compound; space group; system; functional; remark; result; observed
AgAl2S4; P-42m; (001) plane strained biaxially by +1%; DFT (PBEsol); -; "near-Fermi-level density of states (DOS, window half-width ≈ 0.2 eV) 0.593 states/eV per atom; total energy per atom referenced to zero strain 1.218 meV/atom; avg. in-plane stress (+ = tension) 0.815 GPa"; -
Ag2CuAl; P4/mmm; -; SCAN+rVV10; -; "near-Fermi-level density of states (DOS, window half-width ≈ 0.2 eV) 0.275 states/eV per atom; average electron speed at the Fermi level 11.84 10⁵ m/s"; -
C2N2S2Se; Pnma; +3.6% biaxial strain parallel to (001), zero out-of-plane strain; HISS; -; electron effective mass 0.84 m₀; -
TaSi5CGe5; P3m1; -; GFN1-xTB (tight binding); -; mean atomic volume 20.1 A^3/atom; -
La2CdZnAs2O2; P-4m2; -; DFT (PBEsol); -; "lattice constant a 4.126 Å; unit-cell parameter c 9.032 Å; D_calc 6.883 g/cm³; average nearest-neighbor distance 2.518 Å"; -
Pb4Sn2S3Se3; Cm; -; optB88-vdW; -; mean atomic volume 28.9 A^3/atom; -
Sr3Zn6Al3PbGe2; Fmm2; -; PET-OMat-S (machine-learned potential); -; wavenumber of the lowest-lying optical phonon at the Brillouin zone centre (negative if imaginary) 54.80 cm-1; -
In6NSb2PAs2; Cm; +2.4% biaxial strain in the (001) plane; DFT-LDA; -; near-Fermi-level density of states (DOS, window half-width ≈ 0.4 eV) 0.150 states/eV per atom; -
W2Ru; I4/mmm; -; RPA@r2SCAN; -; ΔHf 0.27 eV atom⁻¹; -
In2Al4P3Sb3; P-4m2; -; DFT (PBEsol); -; ΔHf -0.21 eV atom⁻¹; -
Ga3PAs2; I-4m2; -; SevenNet-0+D3(BJ) (machine-learned potential); -; wavenumber of the lowest-lying optical phonon at the Brillouin zone centre (negative if imaginary) 76.31 cm-1; -
Na2NbVS4; P-6m2; -; DFT-LDA; without LO-TO splitting; highest phonon wavenumber at q = 0 (without LO–TO splitting) 453 cm-1; -
CaMgHg2Zn3S7; Cm; -; r2SCAN meta-GGA; -; mean atomic volume 23.1 A^3/atom; -
CuCoSb2O7; C2; at 8 GPa; MACE-MPA-0 (machine-learned potential); -; mean atomic volume 11.7 A^3/atom; -
CuSnBi2; I-42d; -; PET-OMAD-S (machine-learned potential); -; "c44 6.23 GPa; ν (Hill average) 0.463; speed of sound (longitudinal, polycrystalline) 2.518 km s⁻¹; S-wave velocity of the polycrystalline material 0.665 km s⁻¹; Debye temperature derived from elastic moduli 71.24 K"; -
Zn2GaPN4; I-4; -; DFT (PBEsol); -; Debye temperature derived from elastic moduli 651.4 K; -
β-tellurium dioxide; Pbca; (001) plane strained biaxially by -3%; AK13; -; electron effective mass 0.63 m₀; -
ScTa6Nb2; P-3m1; -; HSE06 hybrid DFT; doubtful: it includes the strain energy of another functional's geometry; ΔHf 0.07 eV atom⁻¹; -
CoPt3Ni4; Imm2; (100) plane strained biaxially by +2%; PET-OMat-S (machine-learned potential); -; "total energy per atom referenced to zero strain 7.223 meV/atom; avg. in-plane stress (+ = tension) 4.312 GPa"; -
CuPdAu7; P-31m; -; DFT-LDA; -; near-Fermi-level density of states (DOS, window half-width ≈ 0.4 eV) 0.348 states/eV per atom; -
hexagonal Li3Sb; P63/mmc; +1.2% biaxial strain in the (0001) plane; DFT (PBEsol); -; ε⊥ (normal to the (0001) plane) -0.047 %; -
WGaP; C2; (001) plane strained biaxially by +1.5%; r2SCAN meta-GGA; -; "distance from phosphorus to the furthest atom in its first coordination sphere 3.174 Å; ε⊥ (normal to the (001) plane) -0.903 %"; -
MgYNi4; F-43m; +2% uniaxial strain along [110]; DFT-LDA; -; calculated VBM–CBM gap 0.00 eV; -
ZnHfN2; I41/amd; -; TM; doubtful: it includes the strain energy of another functional's geometry; ΔHf -1.01 eV atom⁻¹; -
Ruddlesden-Popper barium orthostannate; -; -; SCAN; doubtful; direction-averaged hole mass mh (harmonic mean) 1.840 m₀; -
WNb3S7Te; Pm; -2.4% biaxial strain in the (001) plane; rev-vdW-DF2; -; "near-Fermi-level density of states (DOS, window half-width ≈ 0.4 eV) 0.654 states/eV per atom; total energy per atom referenced to zero strain 16.65 meV/atom; avg. in-plane stress (+ = tension) -5.131 GPa"; -
AgAuAl; Amm2; -; SCAN; -; near-Fermi-level density of states (DOS, window half-width ≈ 0.4 eV) 0.231 states/eV per atom; -
Cu2ZnGaTe4; I-4; -; DFT (PBEsol); -; incompressibility 57 GPa; -
MnFeGe2; P4/mmm; P4/mmm ordering, 33% unlike pairs; PET-OMat-S (machine-learned potential); -; energy per atom referenced to the P4/mmm-ordered phase with 67% unlike pairs 6.539 meV/atom; -
Lu2SiSe; R-3m; -; HSE06 hybrid DFT; -; "c33 129.8 GPa; c44 60.12 GPa; ν (Hill average) 0.214; speed of sound (longitudinal, polycrystalline) 4.092 km s⁻¹; S-wave velocity of the polycrystalline material 2.468 km s⁻¹; Debye temperature derived from elastic moduli 284.1 K"; -
CuScS2; P-4m2; at the lattice parameters of CuInS2; HSE06 hybrid DFT; -; "optical absorption threshold at 10 per micron 3.250 eV; reflectivity R(λ = 589 nm) 20.41 %; index of refraction at 589 nm 2.648; optical extinction coefficient at a wavelength of 589 nm 0.000; index of refraction at 193 nm 2.085; optical extinction coefficient at a wavelength of 193 nm 1.190"; -
LiTa3O8; P21/c; -; DFT (PBEsol); -; mean atomic volume 11.4 A^3/atom; LiTa3O8 (C2/c): volume = 11.41 Å³/atom (diffraction)